First-principles data

| formula | symmetry | case | functional | remark | result | measured |
|---|---|---|---|---|---|---|
| tetragonal ordered Cd$_{0.625}$Hg$_{0.375}$Te | P-4, #81 | - | r2SCAN meta-GGA | - | lattice parameter along the a axis 6.562 Å; c 13.13 Å | - |
| rhombohedral Lu2 Te3 | R-3, #148 | - | r2SCAN meta-GGA | - | lattice parameter along the a axis 7.436 Å; c 21.26 Å | - |
| tetragonal ordered In$_{0.75}$Ga$_{0.25}$P$_{0.5}$As$_{0.5}$ | P-4m2, #115 | Pb$_{In}$ defect (site 3 of 3), 1/12 substitution | r2SCAN meta-GGA | - | lattice parameter along the a axis 4.176 Å; c 23.86 Å; mean distance between the dopant and its 4 nearest neighbours 2.738 Å; volume change per atom 1.546 % | - |
| trigonal Co1 S1 Se1 | P3m1, #156 | - | r2SCAN+rVV10 | - | lattice parameter along the a axis 3.353 Å; c 5.072 Å; mass per unit volume 5.714 g/cm3; average distance from each atom to its closest neighbor 2.268 Å; average interlayer distance d 5.072 Å | - |
| WC-type WN | - | As$_{N}$ defect, 1/18 substitution | r2SCAN meta-GGA | - | lattice parameter along the a axis 2.898 Å; c 2.915 Å; mean distance between the dopant and its 6 nearest neighbours 2.411 Å; volume change per atom 4.077 % | - |
| Cs2GaH4Cl | P4/mmm | - | HSE06 hybrid DFT | - | lattice parameter along the a axis 6.599 Å; c 5.043 Å; mass per unit volume 2.835 g/cm3; average distance from each atom to its closest neighbor 2.220 Å; mean bond length at the Cl site for 2-fold coordination 2.522 Å | - |
| triclinic Pt3 S5 Sn1 Te3 | P1, #1 | P$_{Te}$ defect (site 3 of 3), 1/6 substitution | rVV10 | - | lattice parameter along the a axis 3.824 Å; b 6.579 Å; c 11.33 Å; mean distance between the dopant and its 3 nearest neighbours 2.448 Å; volume change per atom -3.264 % | - |
| hexagonal Ga3 Ir1 Y2 | P6$_{3}$/mmc, #194 | Si$_{Ga}$ defect, 1/18 substitution | r2SCAN meta-GGA | - | lattice parameter along the a axis 5.474 Å; c 8.568 Å; mean distance between the dopant and its 12 nearest neighbours 2.921 Å; volume change per atom -0.323 % | - |
| trigonal Hf3 S3 Se7 Ta2 | P3m1, #156 | - | r2SCAN+D3(BJ) | - | lattice parameter along the a axis 3.611 Å; c 30.59 Å | - |
| monoclinic As2 In2 O1 Rb2 | C2/m, #12 | - | HSE06 hybrid DFT | - | lattice parameter along the a axis 13.06 Å; b 4.300 Å; c 8.148 Å; mass per unit volume 4.795 g/cm3; average distance from each atom to its closest neighbor 2.545 Å; ∠(a, c) of the conventional cell 121.0 degrees | - |
| WAl4 | Cm | Mo substituting for W (10-fold site), 1 in 6 | r2SCAN meta-GGA | - | lattice parameter along the a axis 5.242 Å; b 17.68 Å; c 5.202 Å; mean distance between the dopant and its 10 nearest neighbours 2.657 Å; volume change per atom -0.001 % | - |
| orthorhombic Cd3 Hg3 Se1 Te5 | Pmm2, #25 | - | DFT (PBEsol) | - | lattice parameter along the a axis 4.559 Å; b 4.562 Å; c 19.22 Å | - |
| tetragonal Al10 Cu4 Ru1 | I4/mmm, #139 | Cd$_{Al}$ defect (site 1 of 3), 1/20 substitution | r2SCAN meta-GGA | - | lattice parameter along the a axis 4.079 Å; c 29.16 Å; mean distance between the dopant and its 4 nearest neighbours 2.589 Å; volume change per atom 1.333 % | - |
| BaPdGa | P63/mmc | - | r2SCAN meta-GGA | - | lattice parameter along the a axis 4.399 Å; c 9.773 Å | - |
| monoclinic Ge3 Ni1 Pd3 Pt2 | Pm, #6 | Zn$_{Pt}$ defect (4-fold site), 1/8 substitution | r2SCAN meta-GGA | - | lattice parameter along the a axis 6.549 Å; b 3.483 Å; c 6.639 Å; mean distance between the dopant and its 4 nearest neighbours 2.615 Å; volume change per atom -0.212 % | - |
| tetragonal Cu1 In5 S4 Se4 | P-42m, #111 | - | r2SCAN meta-GGA | - | lattice parameter along the a axis 5.717 Å; c 11.33 Å | - |
| HfTiN | P3m1 | - | r2SCAN meta-GGA | - | lattice parameter along the a axis 3.125 Å; c 4.965 Å | - |
| CuTiZrS4 | Imma | - | r2SCAN meta-GGA | - | lattice parameter along the a axis 7.134 Å; b 7.306 Å; c 10.19 Å | - |
| MoO3-II | P21/m | - | r2SCAN+rVV10 | - | lattice parameter along the a axis 3.906 Å; b 3.677 Å; c 7.075 Å; ∠(a, c) of the conventional cell 103.6 degrees | a = 3.954, b = 3.687, c = 7.095 Å (on the paper's own axes) |
| monoclinic As1 S6 Sb3 | P2$_{1}$/m, #11 | P$_{S}$ defect (site 3 of 6), 1/24 substitution | r2SCAN+D3(BJ) | - | lattice parameter along the a axis 11.51 Å; b 3.719 Å; c 12.09 Å; average nearest-neighbor distance at the doped site 2.581 Å; volume change per atom 1.318 % | - |
| RuNi2Al3 | P4/mmm | - | r2SCAN meta-GGA | - | lattice parameter along the a axis 2.968 Å; c 8.393 Å; mass per unit volume 6.726 g/cm3; average distance from each atom to its closest neighbor 2.510 Å; smallest interatomic separation 2.487 Å | - |
| monoclinic Pt1 Se8 Sn2 Zr1 | C2, #5 | - | r2SCAN+rVV10 | - | lattice parameter along the a axis 12.25 Å; b 7.587 Å; c 6.488 Å; mass per unit volume 6.362 g/cm3; average distance from each atom to its closest neighbor 2.590 Å; ∠(a, c) of the conventional cell 90.03 degrees | - |
| monoclinic B2 Ba2 Co1 O6 | C2/m, #12 | - | HSE06 hybrid DFT | not the ground state | lattice parameter along the a axis 9.475 Å; b 5.250 Å; c 6.329 Å; mass per unit volume 5.372 g/cm3; average distance from each atom to its closest neighbor 1.689 Å; ∠(a, c) of the conventional cell 117.6 degrees | a = 11.978, b = 5.326, c = 10.322 Å (single crystal, 296 K, single-crystal X-ray diffraction, on the paper's own axes) |
| rhombohedral Co3 Cu3 Pt1 | R3m, #160 | - | r2SCAN meta-GGA | - | lattice parameter along the a axis 2.569 Å; c 44.55 Å; mass per unit volume 11.01 g/cm3; average distance from each atom to its closest neighbor 2.545 Å; smallest interatomic separation 2.526 Å | - |